GeHfSi2W2 in Amm2, #38
functional: MACE-MPA-0 (machine-learned potential)
remark: without LO-TO splitting
top zone-centre optical mode: 362 cm-1

NiNb<sub>3</sub>O<sub>8</sub> in Cm, No. 8, cell parameters taken from V<sub>3</sub>NiO<sub>8</sub>
functional: LDA
remark: doubtful: a control may not isolate what it is meant to, or may not be quite as described
maximum local spin moment: 0.943 μB

Pd<sub>6</sub>NiCr in P4/mmm, No. 123
functional: HSE06
remark: not the ground state; doubtful: the run may have ended in a false, metastable or unconverged electronic or spin state
net magnetic moment μ: 0.75 μB per atom

AlGa<sub>2</sub>P<sub>3</sub> in Cm, No. 8
functional: PBEsol
calculated lowest direct band-gap energy E<sub>dir</sub>: 1.650 eV

Al5NAs2Sb2 in Cm, at 0.5 GPa
functional: MS-B86bl
mean density of states in a window of roughly ±0.2 eV centred on E<sub>F</sub>: 0.070 states/eV per atom

MoCs<sub>2</sub>I<sub>3</sub>Br<sub>3</sub> in P-3m1, No. 164
functional: HSE06
net magnetic moment μ: 0.22 μB per atom

Cr<sub>2</sub>Al<sub>2</sub>C<sub>3</sub> in C2/m, No. 12
functional: r2SCAN
formation energy: 0.15 eV atom⁻¹

NiVLa<sub>2</sub>O<sub>6</sub> in R-3, No. 148, ε<sub>biax</sub> = +1% in the (0001) plane, all other strains zero
functional: PET-OMat-S (machine-learned potential)
remark: not the ground state
elastic strain energy: 2.888 meV/atom
mean in-plane stress (negative in compression): 3.715 GPa

TaPb<sub>2</sub>ScO<sub>6</sub> in P4/mbm, No. 127
functional: optB88-vdW
remark: doubtful: it includes the strain energy of another functional's geometry
formation energy: -2.71 eV atom⁻¹

Ru4IrNiAl6 in P4mm
functional: SevenNet-l3i5 (machine-learned potential)
remark: without LO-TO splitting
top zone-centre optical mode: 353 cm-1

C<sub>7</sub>H<sub>5</sub>Br<sub>2</sub>NO<sub>2</sub> in P-1, No. 2
functional: r2SCAN
remark: doubtful: it includes the strain energy of another functional's geometry
formation energy: -0.19 eV atom⁻¹

MnGe in P6/mmm, No. 191, spin-paired calculation
functional: r2SCAN
unit cell dimension a: 4.917 angstrom
lattice parameter c: 4.043 angstrom
ρ<sub>calc</sub>: 7.507 g/cc
⟨d<sub>NN</sub>⟩: 2.462 angstrom

Sr<sub>2</sub>Si<sub>3</sub>O<sub>8</sub> in C2/m, No. 12
functional: r2SCAN
cell volume per atom: 11.3 Å³ per atom

NiPdMn in C2/m, No. 12, under an applied pressure of 7.5 GPa
functional: r2SCAN
mean density of states in a window of roughly ±0.2 eV centred on E<sub>F</sub>: 0.494 states/eV per atom
spin polarization near the Fermi level: -44.71 %
maximum local spin moment: 3.849 μB

Ni<sub>5</sub>Co<sub>4</sub>Cu<sub>3</sub> in Pmm2, No. 25, under an applied pressure of 5 GPa
functional: r2SCAN
cell volume per atom: 10.7 Å³ per atom

delta′-NbN in P63/mmc, +3.38% shear strain between [0001] and [1-100]
functional: HSE06
mean density of states in a window of roughly ±0.2 eV centred on E<sub>F</sub>: 0.139 states/eV per atom
elastic strain energy: 8.835 meV/atom
shearing stress: 7.959 GPa

Al<sub>2</sub>AuPtLa in P4/nmm, No. 129
functional: r2SCAN
cell volume per atom: 20.2 Å³ per atom

Sn<sub>2</sub>AgScSe<sub>4</sub> in P-1, No. 2, P2/m atomic arrangement
functional: PBEsol
calculated bandgap: 0.00 eV

In<sub>3</sub>Ni<sub>5</sub> in Cmmm, No. 65, -1.6% (010) biaxial strain
functional: r2SCAN
unit cell dimension a: 6.867 angstrom
b lattice parameter: 8.146 angstrom
lattice parameter c: 3.922 angstrom
ρ<sub>calc</sub>: 9.655 g/cc
⟨d<sub>NN</sub>⟩: 2.581 angstrom
shortest bond length from Ni to its first coordination sphere: 2.547 angstrom

AlAg<sub>7</sub> in I4/mmm, No. 139
functional: GFN1-xTB (tight binding)
arithmetic mean of the Voigt and Reuss shear moduli: 22.64 GPa
polycrystalline Young's modulus (Hill): 63.13 GPa
C<sub>11</sub>: 116.1 GPa
C<sub>12</sub>: 90.85 GPa
C<sub>13</sub>: 89.57 GPa
C<sub>33</sub>: 123.0 GPa

Cd<sub>2</sub>CaCs<sub>2</sub>S<sub>4</sub> in C2/m, No. 12
functional: r²SCAN+SOC
electron effective mass m*: 0.31 mₑ

MoTiNb<sub>2</sub> in P4/mmm, No. 123, cell parameters taken from Nb<sub>2</sub>WMo
functional: TASK
mean density of states in a window of roughly ±0.2 eV centred on E<sub>F</sub>: 1.179 states/eV per atom
Fermi velocity averaged over the Fermi surface: 4.326 10⁵ m/s

NbTaScYO<sub>8</sub> in P2, No. 3, +3% uniaxial strain parallel to [100]
functional: r2SCAN
unit cell dimension a: 5.135 angstrom
b lattice parameter: 5.552 angstrom
lattice parameter c: 5.133 angstrom
ρ<sub>calc</sub>: 6.093 g/cc
⟨d<sub>NN</sub>⟩: 1.965 angstrom
shortest bond length from Y to its first coordination sphere: 2.217 angstrom

CdSnSSe in P2/m, No. 10, -1.6% (001) biaxial strain
functional: r2SCAN
unit cell dimension a: 6.894 angstrom
b lattice parameter: 4.028 angstrom
lattice parameter c: 7.175 angstrom
ρ<sub>calc</sub>: 6.037 g/cc
⟨d<sub>NN</sub>⟩: 2.823 angstrom
shortest bond length from Cd to its first coordination sphere: 2.782 angstrom

NbCrCN in C2/m, No. 12
functional: r2SCAN
net magnetic moment μ: 0.56 μB per atom

C<sub>5</sub>H<sub>9</sub>NO<sub>3</sub>S in P1, No. 1
functional: PBEsol+D3(BJ)
cell volume per atom: 8.5 Å³ per atom
measured: volume 9.70 Å³/atom (298 K, diffraction)

Al<sub>2</sub>Ta<sub>2</sub>Ti in P4/mbm, No. 127
functional: r²SCAN+SOC
formation energy: -0.25 eV atom⁻¹

MoLi<sub>2</sub>Te<sub>4</sub> in I-42m, No. 121, under an applied pressure of 2 GPa
functional: r²SCAN+rVV10
cell volume per atom: 29.3 Å³ per atom

AgZn2GaSe4 in I-42m
functional: PET-OMat-S (machine-learned potential)
formation energy: -0.57 eV atom⁻¹

NbW3S7Te in P3m1
functional: GFN1-xTB (tight binding)
bulk modulus: 65 GPa

Au<sub>2</sub>UGe<sub>2</sub> in I4/mmm, No. 139
functional: r²SCAN-L
remark: not the ground state
net magnetic moment μ: 0.57 μB per atom

B<sub>6</sub>As<sub>5</sub>Sb in Pm, No. 6
functional: HSE06
shortest bond length from As to its first coordination sphere: 2.030 angstrom
maximum first-shell bond length around arsenic: 2.115 angstrom